According to HSE06 hybrid DFT, Gd2B3C2 in Cmmm, #65 (uniaxially strained by +1.5% along [001], zero transverse strain) has a net moment of 2.1 μB/atom.
In experiments on UPSe (I4/mmm), the saturation moment per atom is 0.3433 μB (5 K, spontaneous moment from easy-axis magnetisation). According to r2SCAN meta-GGA, UPSe in P4/nmm has a net moment of 0.8 μB/atom.
At the DFT (PBEsol) level, Hf2FeSi in Pmmn, #59 shows a net moment of 0.0 μB/atom.
At the HSE06 hybrid DFT level, Cr5NiTe8 in P2/m, #10 (-0.5% biaxial strain parallel to (001)) (remark: doubtful) shows a net moment of 1.0 μB/atom.
According to DFT (PBEsol), CrNi5 in Cmmm, #65 has a net moment of 0.2 μB/atom.
At the r2SCAN meta-GGA level, CrFe5Al2 in I4/mmm, #139 (remark: doubtful: it relaxed to a cell whose proportions differ from the given one's by over 8%) shows a net moment of 1.5 μB/atom.
According to DFT-LDA, SrCuMnGe2 in I-4m2, #119 has a net moment of 0.6 μB/atom.
According to WC, BaFeO2H in P4/mmm, #123 has a net moment of 0.6 μB/atom.